DFT results

[r2SCAN+D3(BJ)-ATM] bismuth sodium titanate [P4mm]: formation energy = -2.7 eV per atom
[SevenNet-l3i5 (machine-learned potential)] Mg3Zn3S2Se4 [Cm]: formation energy = -1.0 eV per atom
[PET-OMAD-S (machine-learned potential)] Cu2InBSe4 [I-4]: formation energy = -0.2 eV per atom
[DFT-PBEsol] YPt3B2 [P6/mmm]: formation energy = -0.6 eV per atom
[DFT-PBEsol] NbW3CN3 [P-6m2]: formation energy = -0.6 eV per atom
[DFT-r2SCAN] LaAuAl [P-62m]: formation energy = -0.8 eV per atom
[optB88-vdW] CdPbC4N4S4 [C2] (remark: doubtful: it includes the strain energy of another functional's geometry): formation energy = 0.0 eV per atom
[MS-B86bl] La5Ag [P4/mmm]: formation energy = -0.1 eV per atom
[mBEEF] Y2AlGaW2O12 [P-3] (remark: doubtful: it includes the strain energy of another functional's geometry): formation energy = -2.8 eV per atom
[PET-OMAD-S (machine-learned potential)] LuWN3 [Ama2]: formation energy = -0.9 eV per atom
[SCAN+rVV10] NaRhTe2 [P-3m1]: formation energy = -0.7 eV per atom
[MACE-MPA-0 (machine-learned potential)] Cu3GaS4 [I-42m]: formation energy = -0.4 eV per atom
[DFT (LDA)] ZrAuZn4 [P6/mmm] (remark: doubtful: it includes the strain energy of another functional's geometry): formation energy = -0.3 eV per atom
[optB88-vdW] ordered Zr0.5Ti0.5S3 [Pm]: formation energy = -1.4 eV per atom
[DFT-PBEsol] ScZr2Ge6 [P6/mmm]: formation energy = -0.2 eV per atom
[DFT-PBEsol] ZnHgWO4 [Cc]: formation energy = -1.6 eV per atom
[AM05] IrRhZnSn [F-43m]: formation energy = -0.3 eV per atom
[vdW-DF-C09] TiPdZn2 [Pmmn] (remark: doubtful: it includes the strain energy of another functional's geometry): formation energy = -0.5 eV per atom
[RPA@r2SCAN] AuAsO4 [I-4]: formation energy = -0.8 eV per atom
[DFT-HSE06] Sr3Zn4 [Immm]: formation energy = -0.2 eV per atom
[MACE-MPA-0 (machine-learned potential)] Ti3PtN [Pmmm]: formation energy = -1.1 eV per atom
[r2SCAN+D3(BJ)] Sr2CdO2Br2 [C2/m]: formation energy = -2.4 eV per atom
[DFT-HSE06] PtAu [R-3m] (remark: doubtful: it includes the strain energy of another functional's geometry): formation energy = 0.0 eV per atom
[DFT-r2SCAN] PbMgSSe [C2/m]: formation energy = -1.0 eV per atom
[DFT-PBEsol] CdZn4O2Te3 [R3m]: formation energy = -0.5 eV per atom
[OFR2] CaYIr2Ga [Imm2]: formation energy = -0.8 eV per atom
[DFT-r2SCAN] YIr2B2 [Fddd]: formation energy = -0.8 eV per atom
[DFT (LDA)] Tl3SCl [C2/m] (remark: doubtful: it includes the strain energy of another functional's geometry): formation energy = -0.6 eV per atom
[rVV10] RaSrSTe [R3m]: formation energy = -1.9 eV per atom
[DFT-PBEsol] CdIn5 [P4/mmm]: formation energy = 0.0 eV per atom
[DFT (LDA)] bismuth oxyselenide [I4/mmm]: formation energy = -1.2 eV per atom [measured: formation enthalpy = -438 kJ/mol (give or take 0.035, at 298 K, from decomposition pressures)]
[r2SCAN+rVV10] ordered Hf0.2Zr0.8S2 [C2/m]: formation energy = -1.9 eV per atom